Relaxed structures from a DFT study of interstitial Ag in HfZrO4 (Cmmm)

They can include metastable forms and reference structures, such as a clean host or a free molecule. Learned potentials proposed many of the starting structures, and made any amorphous part.

A periodic cell (AgHf12O48Zr12, net moment 1 μB), relaxed in DD-RSH-CAM with forces of up to 0.22 eV/Å left:
73
Lattice="6.855 -6.8707 0 -6.855 -6.8707 0 0 0 -9.7154" pbc="T T T"
O 1.359 -10.358 -9.669
Hf -3.426 -10.277 -9.681
Hf -6.821 -6.903 -9.696
O -2.118 -6.832 -9.684
O 4.78 -6.833 -9.667
O -1.306 -3.479 -9.696
O -1.367 -10.317 -9.623
O 0.019 -12.449 -8.09
Zr 0.037 -10.322 -8.115
O -3.438 -8.971 -8.084
O 3.436 -8.974 -8.111
O 0.023 -8.201 -8.109
Zr -3.42 -6.85 -8.082
Zr 3.375 -6.877 -8.092
O 0.002 -5.559 -8.065
O -3.391 -4.761 -8.068
O 3.393 -4.772 -8.095
Zr -0.001 -3.47 -8.089
O 0.004 -1.358 -8.104
Hf -3.394 -10.32 -6.486
O -1.326 -10.325 -6.499
O 1.353 -10.289 -6.476
Hf 3.437 -10.272 -6.484
O -4.776 -6.874 -6.477
O -2.105 -6.936 -6.475
Hf -0.008 -6.924 -6.474
O 2.095 -6.901 -6.458
O 4.732 -6.904 -6.494
Hf 6.824 -6.899 -6.492
O -1.31 -3.392 -6.473
O 1.353 -3.446 -6.479
O -0.068 -12.462 -4.899
Zr 0.004 -10.343 -4.867
O -3.433 -8.993 -4.853
Zr -3.47 -6.914 -4.889
Zr 3.44 -6.873 -4.851
O -0.031 -5.529 -4.909
O -3.336 -4.809 -4.937
O 3.446 -4.771 -4.871
Zr 0.054 -3.419 -4.883
O 3.441 -9.008 -4.8
O 0.011 -8.181 -4.807
O 0.013 -1.343 -4.846
O 1.373 -10.67 -3.418
O -1.35 -10.3 -3.295
Hf -6.824 -6.858 -3.251
O -2.144 -6.78 -3.264
Hf -0.119 -6.722 -3.256
Hf -3.31 -3.635 -3.283
O -1.277 -3.545 -3.26
O -4.752 -6.883 -3.237
O 4.777 -6.857 -3.247
O 2.114 -6.672 -3.244
Hf 3.435 -3.45 -3.249
O 1.35 -3.445 -3.232
Ag 1.713 -8.659 -2.504
O -0.015 -12.484 -1.601
Zr -0.134 -10.413 -1.598
O -3.419 -8.982 -1.624
O 3.688 -8.998 -1.593
O -0.283 -8.119 -1.595
Zr -3.421 -6.909 -1.597
Zr 3.595 -6.772 -1.578
O 0.007 -5.514 -1.599
O -3.419 -4.797 -1.598
O 3.49 -4.742 -1.594
Zr 0.015 -3.411 -1.599
O -0.001 -1.341 -1.63
O 2.113 -6.899 -0.055
O -4.747 -6.892 0
Hf -0.015 -6.865 -0.001
Hf -3.421 -3.448 0
O 1.338 -3.439 -0.002

A periodic cell (AgHf12O48Zr12, charge -2, net moment 1 μB), relaxed in DD-RSH-CAM with forces of up to 0.16 eV/Å left:
73
Lattice="6.855 -6.8707 0 -6.855 -6.8707 0 0 0 -9.7154" pbc="T T T"
O -1.395 -10.303 -9.702
Hf -6.792 -6.849 -9.698
O -2.114 -6.815 -9.684
O 2.086 -6.696 -9.697
O 1.284 -10.56 -9.592
O 4.804 -6.858 -9.627
O -1.341 -3.683 -9.523
O 0.003 -8.191 -8.17
O -0.04 -12.446 -8.062
Zr -0.023 -10.314 -8.126
O -3.469 -8.952 -8.113
O 3.385 -8.961 -8.147
Zr 3.363 -6.86 -8.112
Zr -3.453 -6.823 -8.095
O -3.454 -4.759 -8.065
O 3.391 -4.736 -8.099
Zr 0.041 -3.45 -8.096
O 0.008 -1.338 -8.128
O 0.019 -5.562 -8.024
Hf -3.411 -10.279 -6.489
O -1.367 -10.294 -6.489
Hf 3.416 -10.276 -6.493
O 1.305 -10.246 -6.489
Hf -0.021 -6.958 -6.489
O -4.789 -6.879 -6.489
O -2.114 -6.916 -6.49
O 2.071 -6.916 -6.486
O 4.719 -6.884 -6.489
Hf 6.793 -6.903 -6.488
O -1.336 -3.366 -6.489
O 1.356 -3.437 -6.487
O 0.014 -5.559 -4.957
O -0.047 -12.447 -4.917
Zr -0.02 -10.313 -4.851
O -3.468 -8.952 -4.863
Zr 3.366 -6.864 -4.86
Zr -3.459 -6.83 -4.886
O -3.45 -4.762 -4.922
O 3.397 -4.737 -4.878
Zr 0.048 -3.444 -4.879
O 3.391 -8.965 -4.834
O 0.001 -8.189 -4.804
O 0.008 -1.336 -4.846
O 1.283 -10.579 -3.391
O -1.335 -3.689 -3.45
O -1.394 -10.303 -3.272
O 4.801 -6.854 -3.341
Hf -6.793 -6.84 -3.277
O -2.118 -6.812 -3.294
Hf -0.025 -6.724 -3.264
O 2.074 -6.689 -3.289
Hf 3.339 -3.413 -3.253
O -4.744 -6.853 -3.244
Hf -3.405 -3.444 -3.218
O 1.264 -3.394 -3.219
Ag 1.947 -8.623 -1.685
O -0.089 -12.441 -1.627
Zr -0.075 -10.364 -1.629
O -3.441 -8.953 -1.632
O -0.219 -8.097 -1.628
Zr -3.361 -6.875 -1.63
Zr 3.757 -6.742 -1.625
O -0.091 -5.47 -1.628
O -3.459 -4.82 -1.631
O 3.43 -4.71 -1.63
Zr -0.375 -3.315 -1.626
O -2.311 -2.44 -1.629
O 0.053 -1.274 -1.632
Hf 3.437 -10.295 -0.058
O -4.742 -6.856 -0.019
Hf -0.014 -6.738 -0.002
O 1.26 -3.392 -0.044
Hf 3.336 -3.408 -0.008

A periodic cell (AgHf12O48Zr12, charge -3), relaxed in DD-RSH-CAM with forces of up to 0.13 eV/Å left:
73
Lattice="6.855 -6.8707 0 -6.855 -6.8707 0 0 0 -9.7154" pbc="T T T"
Hf 3.42 -10.237 -9.707
Hf 0.013 -7 -9.707
O -4.744 -6.891 -9.711
O -2.088 -6.883 -9.667
O 4.758 -6.876 -9.655
O -1.372 -3.413 -9.682
Hf 3.374 -3.433 -9.675
Hf 0.038 -0.06 -9.681
O -1.35 -10.372 -9.64
O 0.007 -5.492 -8.338
O -3.515 -8.977 -8.173
O 0.11 -8.284 -8.172
O -3.651 -4.729 -8.249
O 0.041 -12.455 -8.083
Zr 0.112 -10.351 -8.095
O 3.361 -8.981 -8.056
Zr 3.399 -6.909 -8.063
O 3.356 -4.761 -8.05
O 0.011 -1.313 -8.08
Zr -3.361 -6.796 -8.017
Zr -0.005 -3.473 -7.977
O 1.365 -10.398 -6.456
Hf -3.467 -10.255 -6.454
O -4.746 -6.873 -6.452
O 2.042 -6.713 -6.455
Hf 0.019 -6.209 -6.465
O -2.28 -5.606 -6.455
Hf -3.332 -3.686 -6.457
O -1.414 -3.069 -6.451
O 1.422 -3.121 -6.454
Hf -0.001 -0.048 -6.452
O -1.291 -10.464 -6.448
Ag -1.533 -8.269 -6.356
O 4.737 -6.869 -6.449
Zr -3.388 -6.78 -4.865
O 3.356 -4.762 -4.854
Zr 0.002 -3.475 -4.93
O 0.051 -12.465 -4.815
Zr 0.136 -10.374 -4.801
O 3.359 -8.979 -4.845
Zr 3.389 -6.908 -4.84
O 0.013 -1.316 -4.822
O -3.531 -8.98 -4.725
O 0.141 -8.313 -4.7
O -3.664 -4.72 -4.661
O 0.016 -5.501 -4.589
O -1.346 -10.379 -3.263
Hf 3.427 -10.233 -3.196
Hf 0.007 -6.992 -3.199
O -4.748 -6.893 -3.178
O -2.092 -6.872 -3.231
O 2.115 -6.879 -3.182
O 4.756 -6.876 -3.248
O 1.312 -3.451 -3.171
O -1.37 -3.418 -3.225
Hf 3.376 -3.436 -3.228
Hf 0.031 -0.071 -3.215
O 1.304 -10.344 -3.113
O -0.049 -12.467 -1.592
Zr -0.119 -10.392 -1.593
O -3.381 -8.983 -1.594
O 3.406 -8.918 -1.595
O -0.064 -8.284 -1.597
Zr -3.419 -6.857 -1.585
Zr 3.476 -6.827 -1.593
O -0.009 -5.605 -1.594
O 3.446 -4.777 -1.591
O -3.397 -4.748 -1.593
Zr -0.039 -3.527 -1.593
O -0.026 -1.365 -1.591
O 1.297 -10.329 -0.06
O 2.116 -6.885 -0.001
O 1.313 -3.444 -0.018

A periodic cell (AgHf12O48Zr12, charge -4, net moment 1 μB), relaxed in DD-RSH-CAM with forces of up to 0.17 eV/Å left:
73
Lattice="6.855 -6.8707 0 -6.855 -6.8707 0 0 0 -9.7154" pbc="T T T"
Hf 3.418 -10.252 -9.7
Hf -0.016 -6.994 -9.707
O -2.074 -6.901 -9.714
O 4.747 -6.882 -9.652
O -1.374 -3.416 -9.682
Hf 3.371 -3.435 -9.676
Hf 0.05 -0.061 -9.682
O -1.353 -10.368 -9.645
O 0.038 -5.476 -8.341
O -3.509 -8.981 -8.171
O 0.149 -8.32 -8.224
O -3.624 -4.728 -8.232
O 0.006 -12.453 -8.097
Zr 0.119 -10.365 -8.1
O 3.351 -8.982 -8.062
Zr 3.379 -6.904 -8.065
O 3.354 -4.755 -8.051
O 0.002 -1.31 -8.078
Zr -0.015 -3.454 -7.978
Zr -3.319 -6.819 -7.944
O 1.363 -10.406 -6.455
Hf -3.454 -10.224 -6.452
O 2.028 -6.711 -6.454
Hf -0.011 -6.168 -6.466
Hf -3.325 -3.686 -6.452
O 1.421 -3.125 -6.452
O -1.418 -3.029 -6.451
Hf -0.011 -0.037 -6.451
O -1.289 -10.481 -6.448
Ag -1.439 -8.298 -6.376
O 4.71 -6.864 -6.45
O -4.827 -6.782 -6.449
O -2.202 -5.562 -6.44
Zr -3.345 -6.804 -4.942
O 3.353 -4.756 -4.853
Zr -0.01 -3.458 -4.928
O 0.01 -12.462 -4.802
Zr 0.14 -10.386 -4.796
O 3.349 -8.98 -4.837
Zr 3.371 -6.903 -4.837
O 0.001 -1.314 -4.824
O -3.521 -8.983 -4.725
O -3.65 -4.72 -4.67
O 0.172 -8.348 -4.648
O 0.052 -5.486 -4.585
O -1.35 -10.377 -3.256
Hf 3.422 -10.249 -3.198
Hf -0.019 -6.985 -3.2
O -4.771 -6.902 -3.17
O -2.08 -6.888 -3.196
O 2.112 -6.871 -3.175
O 4.746 -6.881 -3.25
O -1.373 -3.424 -3.225
O 1.311 -3.434 -3.167
Hf 3.372 -3.438 -3.226
Hf 0.045 -0.071 -3.215
O 1.305 -10.383 -3.107
O -0.072 -12.466 -1.592
Zr -0.12 -10.392 -1.594
O -3.387 -8.996 -1.595
O 3.4 -8.929 -1.593
O -0.031 -8.289 -1.597
Zr -3.436 -6.859 -1.587
Zr 3.473 -6.838 -1.593
O 0 -5.594 -1.595
O 3.446 -4.779 -1.591
O -3.395 -4.746 -1.592
Zr -0.038 -3.522 -1.593
O -0.05 -1.37 -1.592
O 1.301 -10.371 -0.064
O -4.768 -6.9 -0.012
O 2.113 -6.875 -0.009
O 1.313 -3.428 -0.021

A periodic cell (AgHf12O48Zr12, charge -5), relaxed in DD-RSH-CAM with forces of up to 0.18 eV/Å left:
73
Lattice="6.855 -6.8707 0 -6.855 -6.8707 0 0 0 -9.7154" pbc="T T T"
Hf 3.416 -10.261 -9.696
Hf -0.033 -6.988 -9.713
O 4.737 -6.884 -9.652
Hf 3.368 -3.453 -9.673
O -1.375 -3.42 -9.678
Hf 0.046 -0.064 -9.685
O -1.355 -10.377 -9.646
O 0.189 -8.358 -8.288
O 0.055 -5.471 -8.347
O -3.515 -8.97 -8.209
O -3.614 -4.727 -8.227
O -0.021 -12.458 -8.104
Zr 0.123 -10.38 -8.102
O 3.346 -8.977 -8.067
Zr 3.377 -6.889 -8.063
O -0.01 -1.312 -8.075
O 3.353 -4.746 -8.04
Zr -0.018 -3.446 -7.972
Zr -3.298 -6.843 -7.908
O 1.365 -10.412 -6.454
O -4.852 -6.714 -6.453
O 2.023 -6.725 -6.451
Hf 0.003 -6.122 -6.459
Hf -3.325 -3.698 -6.45
O -1.428 -3.009 -6.45
Hf -0.002 -0.029 -6.451
O -1.283 -10.487 -6.448
Hf -3.442 -10.13 -6.45
Ag -1.363 -8.279 -6.416
O 4.706 -6.858 -6.449
O -2.18 -5.555 -6.443
O 1.417 -3.084 -6.45
Zr -3.31 -6.835 -4.983
O 3.354 -4.747 -4.861
Zr -0.015 -3.451 -4.932
O -0.017 -12.464 -4.795
Zr 0.136 -10.391 -4.797
O 3.346 -8.977 -4.831
Zr 3.372 -6.888 -4.837
O -0.01 -1.315 -4.826
O -3.52 -8.971 -4.686
O -3.632 -4.723 -4.674
O 0.2 -8.375 -4.593
O 0.068 -5.478 -4.569
O -1.354 -10.383 -3.254
Hf 3.418 -10.261 -3.202
Hf -0.037 -6.983 -3.192
O -4.796 -6.908 -3.157
O -2.067 -6.909 -3.152
O 2.115 -6.863 -3.175
O 4.737 -6.881 -3.248
Hf 3.369 -3.455 -3.226
O -1.375 -3.426 -3.226
O 1.305 -3.431 -3.164
Hf 0.045 -0.07 -3.214
O 1.305 -10.414 -3.103
O -0.091 -12.471 -1.591
Zr -0.121 -10.393 -1.594
O -3.395 -9.011 -1.593
O 3.386 -8.936 -1.593
O -0.002 -8.297 -1.595
Zr -3.459 -6.867 -1.589
Zr 3.46 -6.848 -1.593
O 0.009 -5.585 -1.594
O 3.436 -4.789 -1.59
O -3.39 -4.749 -1.591
Zr -0.039 -3.521 -1.593
O -0.072 -1.375 -1.592
O 1.303 -10.407 -0.073
O -4.796 -6.906 -0.025
O -2.064 -6.918 -0.035
O 2.115 -6.862 -0.008
O 1.306 -3.427 -0.022

A periodic cell (AgHf12O48Zr12, charge +3, net moment 2 μB), relaxed in DD-RSH-CAM with forces of up to 0.18 eV/Å left:
73
Lattice="6.855 -6.8707 0 -6.855 -6.8707 0 0 0 -9.7154" pbc="T T T"
Hf -6.795 -6.899 -9.678
O -2.119 -6.797 -9.688
Hf -0.097 -6.746 -9.679
Hf -3.323 -3.534 -9.679
O -1.301 -3.484 -9.688
Hf 3.376 -3.383 -9.677
O -1.369 -10.317 -9.631
O 4.805 -6.836 -9.631
O 0.075 -12.366 -8.122
Zr 0.031 -10.252 -8.086
O -3.434 -8.982 -8.071
O 3.421 -8.993 -8.132
O 0.014 -8.159 -8.132
Zr -3.453 -6.886 -8.07
Zr 3.405 -6.901 -8.085
O 0.038 -5.517 -8.079
O -3.459 -4.764 -8.079
O 3.363 -4.786 -8.121
Zr 0.033 -3.394 -8.071
O 0.012 -1.299 -8.071
Hf -0.007 -13.661 -6.479
O -1.29 -10.296 -6.479
Hf 3.441 -10.275 -6.479
O 1.338 -10.241 -6.479
O -4.769 -6.856 -6.478
O -2.101 -6.869 -6.479
Hf -0.006 -6.877 -6.479
O 2.098 -6.911 -6.479
O 4.724 -6.856 -6.478
Hf 3.441 -3.491 -6.479
O -1.319 -3.412 -6.479
O 1.349 -3.425 -6.479
Zr 0.029 -10.251 -4.873
O -3.432 -8.982 -4.887
Zr -3.453 -6.887 -4.887
Zr 3.405 -6.9 -4.871
O 0.04 -5.517 -4.879
O -3.458 -4.764 -4.879
Zr 0.033 -3.395 -4.887
O 0.014 -1.299 -4.887
O 0.072 -12.365 -4.836
O 3.422 -8.993 -4.825
O 0.013 -8.159 -4.825
O 3.36 -4.786 -4.836
O -1.37 -10.316 -3.326
Hf -6.796 -6.898 -3.281
O -2.119 -6.797 -3.269
O 4.805 -6.835 -3.327
Hf -0.097 -6.746 -3.279
Hf -3.323 -3.535 -3.279
O -1.3 -3.485 -3.27
Hf 3.375 -3.383 -3.28
O -4.746 -6.882 -3.224
O 1.326 -3.399 -3.224
O 1.325 -10.176 -3.066
O 2.109 -6.978 -3.064
O -0.146 -12.453 -1.621
Zr -0.351 -10.474 -1.621
O -3.382 -8.966 -1.621
O 3.706 -8.975 -1.621
Ag 1.718 -8.576 -1.621
O -0.271 -8.176 -1.621
Zr -3.417 -6.883 -1.621
Zr 3.787 -6.678 -1.621
O -0.006 -5.513 -1.621
O -3.414 -4.768 -1.621
O 3.58 -4.699 -1.621
Zr -0.003 -3.398 -1.621
O -0.038 -1.315 -1.621
O 1.326 -10.174 -0.178
O 2.11 -6.976 -0.176
O -4.746 -6.882 -0.018
O 1.326 -3.399 -0.018

A periodic cell (AgHf12O48Zr12, charge -3, net moment 2 μB), relaxed in DD-RSH-CAM with forces of up to 0.15 eV/Å left:
73
Lattice="6.855 -6.8707 0 -6.855 -6.8707 0 0 0 -9.7154" pbc="T T T"
Hf 3.404 -10.254 -9.701
Hf -0.009 -6.965 -9.706
Hf -6.802 -6.905 -9.686
O -2.068 -6.916 -9.708
O 4.757 -6.891 -9.657
O -1.364 -3.403 -9.677
Hf 3.387 -3.423 -9.679
O -1.346 -10.31 -9.637
O 0.035 -5.464 -8.296
O -3.621 -4.74 -8.24
O 0.009 -12.42 -8.108
Zr 0.114 -10.316 -8.089
O -3.559 -9.019 -8.13
O 3.385 -9.003 -8.05
O 0.154 -8.228 -8.134
Zr 3.39 -6.933 -8.07
O 3.377 -4.783 -8.08
O 0.014 -1.304 -8.064
Zr -0.023 -3.407 -8.046
Zr -3.329 -6.838 -7.943
Hf -0.016 -13.708 -6.453
O 1.369 -10.397 -6.458
O 2.048 -6.73 -6.458
Hf -0.016 -6.324 -6.48
Hf -3.317 -3.724 -6.456
Hf 3.375 -3.476 -6.458
O 1.364 -3.348 -6.456
O -1.291 -10.508 -6.448
O 4.72 -6.865 -6.45
O -4.84 -6.76 -6.448
O -2.214 -5.609 -6.441
O -1.367 -3.131 -6.448
Ag -1.567 -8.361 -6.308
Zr -3.376 -6.803 -4.931
Zr -0.012 -3.412 -4.861
O 0.018 -12.433 -4.79
Zr 0.152 -10.348 -4.802
O -3.58 -9.02 -4.767
O 3.381 -8.999 -4.848
Zr 3.376 -6.93 -4.836
O 3.375 -4.784 -4.829
O 0.016 -1.309 -4.837
O 0.193 -8.268 -4.731
O -3.652 -4.722 -4.666
O 0.047 -5.477 -4.647
O -1.34 -10.321 -3.269
Hf 3.414 -10.243 -3.197
Hf -0.014 -6.953 -3.209
O -4.772 -6.905 -3.163
O -2.078 -6.895 -3.207
O 2.114 -6.875 -3.177
O 4.754 -6.891 -3.248
O -1.36 -3.411 -3.233
O 1.303 -3.426 -3.173
Hf 3.391 -3.428 -3.23
Hf 0.043 -0.048 -3.209
O 1.305 -10.335 -3.116
O -0.063 -12.438 -1.592
Zr -0.12 -10.354 -1.593
O -3.391 -8.996 -1.598
O 3.413 -8.931 -1.593
O -0.024 -8.258 -1.602
Zr -3.426 -6.856 -1.584
Zr 3.477 -6.836 -1.594
O -0.003 -5.571 -1.597
O 3.449 -4.771 -1.592
O -3.392 -4.742 -1.593
Zr -0.033 -3.496 -1.592
O -0.046 -1.356 -1.591
O 1.294 -10.317 -0.05
O -4.766 -6.905 -0.016
O 2.115 -6.884 -0.008
O 1.304 -3.417 -0.016

A periodic cell (AgHf12O48Zr12, charge -5, net moment 2 μB), relaxed in DD-RSH-CAM with forces of up to 0.11 eV/Å left:
73
Lattice="6.855 -6.8707 0 -6.855 -6.8707 0 0 0 -9.7154" pbc="T T T"
Hf 0.076 -13.592 -9.667
O 1.352 -10.271 -9.67
Hf 0.061 -6.789 -9.706
O 2.195 -6.794 -9.667
Hf -3.351 -3.362 -9.7
O 1.382 -3.385 -9.711
O -0.89 -12.374 -8.368
O -3.135 -9.003 -8.281
O -0.045 -1.337 -8.281
Zr -0.209 -10.309 -8.155
O -3.285 -4.691 -8.194
O 3.563 -8.914 -8.094
O 0.027 -8.181 -8.146
Zr -3.431 -6.935 -8.063
Zr 3.84 -6.67 -8.14
O 0.04 -5.537 -8.101
O 3.444 -4.682 -8.108
Zr 0.029 -3.36 -7.974
Ag 1.479 -12.229 -7.032
O -1.351 -10.214 -6.452
Hf 3.48 -10.24 -6.494
O 1.324 -10.118 -6.455
Hf -3.507 -10.004 -6.487
O -4.59 -8.12 -6.546
O -1.996 -6.927 -6.539
Hf 0.093 -6.872 -6.512
O 2.232 -6.843 -6.532
O 1.452 -3.794 -6.476
O -1.396 -3.672 -6.458
O 4.901 -7.042 -6.395
Hf 0.13 -0.602 -6.381
Zr -3.549 -6.866 -5.026
Zr 0.054 -3.383 -4.95
O 3.513 -8.956 -4.854
Zr 3.468 -6.808 -4.9
O 0.044 -5.554 -4.897
O 3.531 -4.726 -4.899
O -0.067 -12.353 -4.761
Zr -0.048 -10.298 -4.849
O 0.04 -8.169 -4.846
O -3.398 -4.727 -4.843
O -3.252 -8.974 -4.694
O 0.05 -1.385 -4.519
O 1.379 -10.278 -3.295
Hf -0.02 -6.783 -3.278
O 2.118 -6.83 -3.316
Hf -3.356 -3.461 -3.263
Hf 3.469 -3.484 -3.255
Hf 0.033 -13.594 -3.179
O -1.266 -10.264 -3.182
O -4.753 -6.78 -3.181
O -2.048 -6.801 -3.248
O 4.766 -6.826 -3.219
O 1.404 -3.457 -3.233
O -1.3 -3.439 -3.204
O -3.411 -8.975 -1.662
O 3.36 -8.971 -1.675
Zr -3.354 -6.854 -1.661
O 0.065 -12.301 -1.575
Zr 0.147 -10.195 -1.628
O 0.131 -8.123 -1.643
Zr 3.369 -6.902 -1.644
O 0.087 -5.486 -1.627
O 3.481 -4.793 -1.623
O -3.411 -4.725 -1.611
Zr 0.053 -3.319 -1.619
O 0.041 -1.257 -1.58
O -1.299 -10.188 -0.168
O 4.783 -7.044 -0.194
O -4.704 -6.904 -0.086
O -2.016 -6.817 -0.051
O -1.292 -3.392 -0.053
Hf 3.43 -3.44 -0.06

A periodic cell (AgHf12O48Zr12, charge -1), relaxed in HSE06:
73
Lattice="6.855 -6.8707 0 -6.855 -6.8707 0 0 0 -9.7154" pbc="T T T"
O -2.075 -6.89 -9.713
O 4.765 -6.866 -9.655
O 0.377 -8.131 -8.329
O 3.356 -9.008 -8.159
Zr 3.239 -6.93 -8.153
O 3.195 -4.802 -8.151
O 0.212 -12.487 -8.147
Zr 0.076 -10.16 -8.133
O -3.433 -8.966 -8.142
Zr -3.44 -6.83 -8.135
O -0.034 -5.583 -8.087
O -3.433 -4.767 -8.131
Zr -0.029 -3.527 -8.14
O 0.022 -1.387 -8.131
Ag -1.656 -11.761 -6.946
O 1.376 -10.399 -6.506
Hf 3.419 -10.283 -6.503
Hf -3.598 -10.091 -6.457
O -0.912 -9.096 -6.534
Hf -0.075 -7.183 -6.486
O -4.724 -7.002 -6.483
O 4.726 -7.038 -6.518
O 2.055 -6.932 -6.476
O -2.123 -6.775 -6.508
O -1.358 -3.43 -6.514
O 1.277 -3.429 -6.49
Hf 0.081 -0.136 -6.478
Zr -0.083 -10.278 -4.99
O 0.149 -12.48 -4.867
O 3.395 -8.981 -4.869
Zr 3.366 -6.864 -4.882
Zr -3.395 -6.813 -4.858
O -0.045 -5.601 -4.924
O -3.418 -4.756 -4.887
O 3.278 -4.75 -4.883
Zr -0.077 -3.538 -4.867
O 0.016 -1.39 -4.854
O -3.41 -8.95 -4.823
O 0.278 -8.207 -4.669
O 1.311 -10.361 -3.271
O -1.365 -10.343 -3.322
Hf 3.361 -10.309 -3.264
Hf -6.823 -6.853 -3.278
O -2.063 -6.883 -3.274
O 4.792 -6.855 -3.328
O -1.364 -3.459 -3.262
O 1.308 -3.453 -3.271
O -4.723 -6.888 -3.239
Hf 0.057 -6.83 -3.249
O 2.155 -6.807 -3.194
Hf 3.408 -3.485 -3.25
Zr -0.022 -10.296 -1.686
O 3.466 -8.983 -1.654
O 0.02 -5.486 -1.653
O -3.413 -4.793 -1.66
Zr -0.003 -3.389 -1.652
O -0.046 -12.423 -1.638
O -3.435 -9.003 -1.641
O -0.033 -8.187 -1.646
Zr -3.39 -6.914 -1.646
Zr 3.552 -6.877 -1.65
O 3.496 -4.769 -1.632
O -0.009 -1.331 -1.647
O 2.128 -6.814 -0.152
O 1.348 -10.338 -0.118
O -4.732 -6.906 -0.059
Hf 0.016 -6.786 -0.059
Hf -3.448 -3.471 -0.059
O -1.33 -10.292 -0.009
Hf -6.844 -6.876 -0.001
O -1.348 -3.458 -0.027
Hf 3.436 -3.465 -0.006
O 1.322 -3.436 -0.038

A periodic cell (AgHf12O48Zr12, charge -1), relaxed in DD-RSH-CAM with forces of up to 0.16 eV/Å left:
73
Lattice="6.855 -6.8707 0 -6.855 -6.8707 0 0 0 -9.7154" pbc="T T T"
O 4.761 -6.873 -9.673
O 0.33 -8.125 -8.32
O 0.204 -12.506 -8.152
O 3.365 -9.01 -8.157
O 3.203 -4.806 -8.168
Zr 0.085 -10.147 -8.13
O -3.435 -8.969 -8.137
Zr 3.246 -6.933 -8.149
Zr -3.439 -6.825 -8.137
O -0.035 -5.576 -8.103
O -3.431 -4.767 -8.132
Zr -0.025 -3.529 -8.142
O 0.019 -1.389 -8.126
Ag -1.649 -11.758 -6.972
O 1.382 -10.377 -6.512
Hf 3.432 -10.285 -6.502
Hf -3.606 -10.092 -6.458
O -0.898 -9.098 -6.519
Hf -0.085 -7.188 -6.477
O -4.721 -6.988 -6.485
O 4.721 -7.025 -6.51
O 2.061 -6.944 -6.483
O -2.128 -6.787 -6.505
O -1.349 -3.439 -6.512
O 1.278 -3.434 -6.492
Hf 0.085 -0.136 -6.478
Zr -0.071 -10.271 -4.991
O 0.137 -12.487 -4.864
O 3.405 -8.986 -4.87
Zr 3.368 -6.866 -4.888
Zr -3.397 -6.811 -4.853
O -0.043 -5.597 -4.91
O -3.422 -4.756 -4.888
O 3.287 -4.752 -4.876
Zr -0.069 -3.54 -4.864
O 0.021 -1.39 -4.859
O -3.424 -8.951 -4.828
O 0.264 -8.197 -4.669
O -1.356 -10.337 -3.321
O 1.314 -10.348 -3.266
Hf 3.366 -10.306 -3.264
Hf -6.831 -6.855 -3.278
O -2.072 -6.879 -3.272
O 4.782 -6.861 -3.314
O -1.357 -3.458 -3.264
O 1.306 -3.458 -3.269
Hf 3.412 -3.486 -3.253
O -4.722 -6.885 -3.241
Hf 0.055 -6.828 -3.244
O 2.154 -6.816 -3.202
Zr -0.018 -10.299 -1.684
O 3.465 -8.987 -1.654
O 0.02 -5.486 -1.651
O -3.416 -4.789 -1.658
Zr -0.005 -3.387 -1.654
O 0 -1.334 -1.651
O -0.034 -12.428 -1.639
O -3.435 -9.004 -1.643
O -0.029 -8.181 -1.645
Zr -3.402 -6.917 -1.649
Zr 3.535 -6.875 -1.648
O 3.484 -4.768 -1.633
O 1.349 -10.325 -0.111
O -4.727 -6.908 -0.054
Hf 0.01 -6.782 -0.06
O 2.125 -6.838 -0.133
Hf -3.439 -3.468 -0.061
O -1.32 -10.289 -0.014
O -2.085 -6.884 -0.004
O -1.343 -3.454 -0.029
Hf 3.439 -3.466 -0.005
O 1.319 -3.434 -0.039
Hf 0.007 -0.014 0.001

A periodic cell (AgHf12O48Zr12, charge +1), relaxed in DD-RSH-CAM:
73
Lattice="6.855 -6.8707 0 -6.855 -6.8707 0 0 0 -9.7154" pbc="T T T"
Hf 0.015 -13.723 -9.696
O 1.317 -10.55 -9.701
O -1.352 -10.307 -9.69
O -2.148 -6.756 -9.689
O 4.767 -6.845 -9.691
Hf -0.122 -6.676 -9.681
O 2.098 -6.601 -9.702
Hf -3.316 -3.607 -9.678
O -1.291 -3.524 -9.689
Hf 3.401 -3.43 -9.697
O 3.41 -8.992 -8.162
O 0.006 -8.161 -8.161
O -0.034 -12.412 -8.073
Zr -0.003 -10.305 -8.093
O -3.441 -8.969 -8.103
Zr -3.481 -6.89 -8.069
Zr 3.42 -6.846 -8.093
O 3.448 -4.74 -8.073
Zr 0.042 -3.392 -8.068
O 0.002 -1.312 -8.103
O -0.046 -5.503 -8.034
O -3.395 -4.778 -8.033
Hf -3.405 -10.294 -6.465
O -1.312 -10.285 -6.464
O 1.335 -10.273 -6.491
Hf 3.435 -10.247 -6.474
O -4.783 -6.861 -6.472
O -2.115 -6.899 -6.476
Hf -0.02 -6.904 -6.474
O 2.081 -6.88 -6.491
O 4.727 -6.866 -6.464
Hf 6.82 -6.857 -6.467
O -1.325 -3.382 -6.476
O 1.343 -3.421 -6.472
O 0.029 -12.409 -4.855
Zr 0.05 -10.299 -4.861
O -3.438 -8.95 -4.862
Zr 3.365 -6.853 -4.86
Zr -3.436 -6.831 -4.866
O 0 -5.55 -4.87
O -3.44 -4.731 -4.87
O 3.386 -4.744 -4.855
Zr -0.003 -3.448 -4.865
O -0.002 -1.331 -4.861
O 3.397 -8.957 -4.843
O 0.019 -8.195 -4.843
Hf -3.46 -10.251 -3.266
O -1.356 -10.323 -3.296
O -2.116 -6.839 -3.262
O 4.772 -6.828 -3.296
O -1.323 -3.444 -3.263
Hf 0.021 -0.03 -3.265
O 1.302 -10.284 -3.171
Hf 3.435 -10.295 -3.236
O -4.763 -6.865 -3.229
Hf -0.019 -6.857 -3.238
O 2.113 -6.869 -3.172
O 1.323 -3.415 -3.229
Zr -0.184 -10.413 -1.654
Zr 3.6 -6.739 -1.655
O -0.111 -12.441 -1.643
O -3.425 -8.963 -1.609
O 3.663 -8.984 -1.627
O -0.247 -8.167 -1.625
Zr -3.426 -6.885 -1.635
O -0.028 -5.507 -1.647
O -3.411 -4.774 -1.646
O 3.527 -4.71 -1.643
Zr -0.013 -3.396 -1.636
O -0.016 -1.318 -1.609
Ag 1.71 -8.577 -0.78
O -4.769 -6.849 -0.009
O 1.33 -3.432 -0.009
